DFT results

compound & symmetry & system & method & remark & result & experiment \\
\hline
GaAlNP & #25 & +0.75% uniaxial deformation along [100] & DFT-PBE & doubtful & N(E) within ~0.2 eV of EF 0.033 states/eV per atom & - \\
Au₃Cu₃Sn₂ & #38 & -3% uniaxial deformation along [010] & DFT-r2SCAN & - & N(E) within ~0.2 eV of EF 0.256 states/eV per atom; strain-induced change in total energy 2.030 meV/atom; uniaxial stress (+ tensile, − compressive) -1.283 GPa & - \\
LaCrGe3 & P63/mmc & spins alternating (0001) planes & DFT-PBE & - & N(E) within ~0.2 eV of EF 0.620 states/eV per atom; largest atomic spin magnetic moment 1.845 μ_B; total energy with respect to the ferromagnetically initialized calculation 88.46 meV per Cr atom & LaCrGe3 (hexagonal BaNiO3-type, P63/mmc): ordered moment = 1.22 μB (for Cr, neutron diffraction) \\
NbMoN₂ & #164 & biaxially strained by +2% in the (112̄0) plane & DFT-PBEsol & - & N(E) within ~0.2 eV of EF 0.418 states/eV per atom; strain-induced change in total energy 17.62 meV/atom; average in-plane stress (σxx + σyy)/2 (tensile > 0) 13.49 GPa & - \\
Zn₂Sb & #129 & - & DFT-PBEsol & - & N(E) within ~0.2 eV of EF 0.369 states/eV per atom & - \\
PbTiO2Te & Pmm2 & - & revPBE & - & N(E) within ~0.2 eV of EF 0.107 states/eV per atom & - \\
MgCuP & P-62m & - & WC & - & N(E) within ~0.2 eV of EF 0.034 states/eV per atom & - \\
antiperovskite Sc₃InN & #221 & (001) in-plane biaxial strain of -4.5%, no out-of-plane cell relaxation & DFT-PBEsol & - & N(E) within ~0.2 eV of EF 0.411 states/eV per atom; strain-induced change in total energy 72.55 meV/atom; average in-plane stress (σxx + σyy)/2 (tensile > 0) -16.81 GPa & - \\
ZrCrN₂ & #166 & - & WC & - & N(E) within ~0.2 eV of EF 0.210 states/eV per atom; Fermi-surface average of vF 6.246 10⁵ m/s; DOS spin polarization near EF -88.52 %; largest atomic spin magnetic moment 2.011 μ_B & - \\
InAuSb₂ & #115 & in the InGaSb₂ lattice & DFT-PBE & - & N(E) within ~0.2 eV of EF 0.549 states/eV per atom; Fermi-surface average of vF 6.094 10⁵ m/s & - \\
B2 CoAl & - & at 3 GPa & LDA (VWN) & - & N(E) within ~0.2 eV of EF 0.399 states/eV per atom; Fermi-surface average of vF 3.030 10⁵ m/s & - \\
Sn₂GeC & #115 & biaxially strained by -2% in the (001) plane & rSCAN & - & N(E) within ~0.2 eV of EF 0.128 states/eV per atom & - \\